| Formula | Space group | Case | experiment | Functional | Remark | Result |
|---|---|---|---|---|---|---|
| B-substituted wurtzite AlN (25% cation-site substitution) | - | cell and ions relaxed to zero stress, single Al₃₆B₁₂N₄₈ SQS cell | - | DFT-LDA | not checked against measurements | a-axis length 2.956 Å; unit-cell parameter c 4.767 Å |
| polar orthorhombic (Pca21) Hf0.5Zr0.5O2 with Y on 6.25% of the cation sites and compensating vacancies on 1.56% of the O sites | - | (111) film at +2% biaxial strain, one quasi-random Hf15Zr15Y2O63 cell | - | DFT-LDA | not checked against measurements | a-axis length 5.242 Å; unit-cell parameter b 5.055 Å; unit-cell parameter c 5.076 Å |
| polar o-HfO₂ co-doped on the cation sublattice with Al (3.12%) and Nb (3.12%) | - | cell and ions relaxed to zero stress, single Hf₃₀AlNbO₆₄ SQS cell | - | r²SCAN+rVV10 | not checked against measurements | a-axis length 5.230 Å; unit-cell parameter b 5.000 Å; unit-cell parameter c 5.033 Å |
| fluorite-type cobalt disilicide | Fm3̄m | - | a = 5.364 Å (cubic) | DFT (PBEsol) | - | unit cell dimension a 5.3124 Å |
| Pca2_1 ZrO₂:Si with 3.12% Si on the cation sublattice and 1.56% uncompensated O vacancies on the O sublattice | - | cell and ions relaxed to zero stress, single Zr₃₁SiO₆₃ SQS cell | - | r²SCAN+rVV10 | not checked against measurements | a-axis length 5.270 Å; unit-cell parameter b 5.046 Å; unit-cell parameter c 5.053 Å |
| Y2Al | Pnma | axes b < a < c | a = 6.642, b = 5.084, c = 9.469 Å (on the paper's own axes) | r2SCAN meta-GGA | - | unit cell dimension a 6.625 Å; b-axis lattice constant 5.107 Å; c-axis length 9.488 Å |
| tetragonal calcium copper phosphide (CaCu₂P₂) | I4/mmm | - | - | r2SCAN meta-GGA | - | unit cell dimension a 3.998 Å; c-axis length 9.709 Å |
| wurtzite GaN co-doped with Sr (8.33% of cation sites) and Ge (8.33% of cation sites) | - | cell and ions relaxed to zero stress, single Ga₄₀Sr₄Ge₄N₄₈ SQS cell | - | DFT (PBEsol) | not checked against measurements | a-axis length 3.239 Å; unit-cell parameter c 5.273 Å |
| sodium and aluminum co-doped ZnO, hexagonal BN-like polymorph with planarity enforced, 16.7% and 16.7% of cation sites respectively | - | cell and ions relaxed to zero stress, single Zn₃₂Na₈Al₈O₄₈ SQS cell | - | r²SCAN+rVV10 | not checked against measurements | a-axis length 3.456 Å; unit-cell parameter c 4.328 Å |
| rock salt AlN with Sc on 50% of the cation sites | - | stress-free, one quasi-random Al24Sc24N48 cell | - | DFT (PBEsol) | - | a-axis length 4.283 Å |
| rock salt Al0.75Sc0.25N with Ca on 18.8% of the cation sites and compensating vacancies on 6.25% of the N sites | - | stress-free, one quasi-random Al27Sc12Ca9N45 cell | - | r²SCAN+rVV10 | not checked against measurements | a-axis length 4.422 Å |
| cubic lithium silver germanide (LiAg₂Ge) | Fm3̄m | - | a = 6.326 Å (diffraction) | RPBE | - | unit cell dimension a 6.524 Å |
| wurtzite AlN with La on 8.33% of the cation sites, with the dopants filling whole columns along c | - | stress-free, Al44La4N48 cell | - | DFT-LDA | not checked against measurements | a-axis length 3.150 Å; unit-cell parameter c 5.066 Å |
| layered hexagonal (held flat) Ga0.75Sc0.25N with Y on 4.17% of the cation sites | - | stress-free, one quasi-random Ga34Sc12Y2N48 cell | - | DFT (PBEsol) | not checked against measurements | a-axis length 3.446 Å; unit-cell parameter c 4.582 Å |
| layered hexagonal (held flat) ZnO with Sc on 4.17% of the cation sites and compensating vacancies on 2.08% of the cation sites | - | stress-free, one quasi-random Zn45Sc2O48 cell | - | DFT-LDA | - | a-axis length 3.381 Å; unit-cell parameter c 4.416 Å |
| Zn/Nb co-doped rocksalt GaN with 25% Zn and 12.5% Nb on the cation sites | - | cell and ions relaxed to zero stress, single Ga₃₀Zn₁₂Nb₆N₄₈ SQS cell | - | DFT (PBEsol) | not checked against measurements | a-axis length 4.286 Å |
| wurtzite AlN with Mg on 16.7% of the cation sites and Si on 16.7% of the cation sites | - | (0001) film at -1% biaxial strain, one quasi-random Al32Mg8Si8N48 cell | - | r2SCAN meta-GGA | not checked against measurements | a-axis length 3.089 Å; unit-cell parameter c 5.019 Å |
| tetragonal yttrium iridium silicide (YIrSi₃) | I4mm | - | - | r2SCAN meta-GGA | - | unit cell dimension a 4.174 Å; c-axis length 9.784 Å |
| Sc-substituted wurtzite GaN (12.5% cation-site substitution) | - | cell and ions relaxed to zero stress, single Ga₄₂Sc₆N₄₈ SQS cell | - | r2SCAN meta-GGA | - | a-axis length 3.226 Å; unit-cell parameter c 5.205 Å |
| SrNi2Ge | P63/mmc | - | - | r2SCAN meta-GGA | - | unit cell dimension a 4.0962 Å; c-axis length 10.4714 Å |
| D022 TaNi₃ | - | - | a = 3.627, c = 7.455 Å (diffraction) | r2SCAN meta-GGA | - | unit cell dimension a 3.599 Å; c-axis length 7.415 Å |
| Y5Ni2Bi | I4/mcm | - | - | r2SCAN meta-GGA | - | unit cell dimension a 7.724 Å; c-axis length 13.436 Å |
| layered hexagonal Al₀.₆₇Sc₀.₃₃N (layers constrained to be planar) co-doped with 4.17% Ti on the cation sublattice and 4.17% C on the anion sublattice | - | cell and ions relaxed to zero stress, single Al₃₀Sc₁₆Ti₂C₂N₄₆ SQS cell | - | DFT (PBEsol) | not checked against measurements | a-axis length 3.443 Å; unit-cell parameter c 4.288 Å |
| ZnO, layered hexagonal, buckling suppressed by constraint, Ca dopant on 33.3% of cation sites | - | cell and ions relaxed to zero stress, single Zn₃₂Ca₁₆O₄₈ SQS cell | - | r²SCAN+rVV10 | not checked against measurements | a-axis length 3.579 Å; unit-cell parameter c 4.589 Å |
| sphalerite-type Zn₀.₆₇Mg₀.₃₃O with Sr occupying 8.33% of the cation sublattice | - | cell and ions relaxed to zero stress, single Zn₂₈Mg₁₆Sr₄O₄₈ SQS cell | - | r2SCAN meta-GGA | not checked against measurements | a-axis length 4.626 Å |
| L12 Al3Lu | Pm-3m | - | a = 4.191 Å (powder, X-ray diffraction) | DFT (PBEsol) | - | unit cell dimension a 4.144 Å |
| wurtzite GaN co-doped with Mg (8.33% of cation sites) and Ta (4.17% of cation sites) | - | cell and ions relaxed to zero stress, single Ga₄₂Mg₄Ta₂N₄₈ SQS cell | - | DFT (PBEsol) | not checked against measurements | a-axis length 3.209 Å; unit-cell parameter c 5.202 Å |
| polar o-HfO₂ co-doped on the cation sublattice with Ca (3.12%) and Nb (6.25%) | - | cell and ions relaxed to zero stress, single Hf₂₉Nb₂CaO₆₄ SQS cell | - | r2SCAN meta-GGA | not checked against measurements | a-axis length 5.251 Å; unit-cell parameter b 5.029 Å; unit-cell parameter c 5.063 Å |
| B-substituted wurtzite Al₀.₇₅Sc₀.₂₅N (8.33% cation-site substitution) | - | film orientation (0001), +3% biaxial strain, Al₃₂Sc₁₂B₄N₄₈ simulation cell, one quasi-random structure | - | DFT (PBEsol) | not checked against measurements | a-axis length 3.307 Å; unit-cell parameter c 4.767 Å |
| HfO₂ (Pca2₁) doped with Ti at 12.5% of the cation sublattice | - | cell and ions relaxed to zero stress, single Hf₂₈Ti₄O₆₄ SQS cell | - | DFT (PBEsol) | not checked against measurements | a-axis length 5.208 Å; unit-cell parameter b 4.977 Å; unit-cell parameter c 5.014 Å |
| nonpolar layered hexagonal GaN in which the layers are held flat and scandium substitutes for 33.3% of all cations while occupying only alternate basal layers | - | variable-cell relaxation to zero stress, Ga₃₂Sc₁₆N₄₈ supercell | - | r2SCAN meta-GGA | - | a-axis length 3.470 Å; unit-cell parameter c 4.523 Å |
| InP | F-43m | under a constant hydrostatic tension of 2 GPa | InP (F-43m) at ambient pressure: a = 5.87 Å (300 K) | r2SCAN meta-GGA | - | unit cell dimension a 5.968 Å |